First-principles data

[DFT (r2SCAN)] Ag3B5O9 (P212121): volume = 10 Å³ per atom [lab value: volume 10.33 Å³/atom (293 K, diffraction)]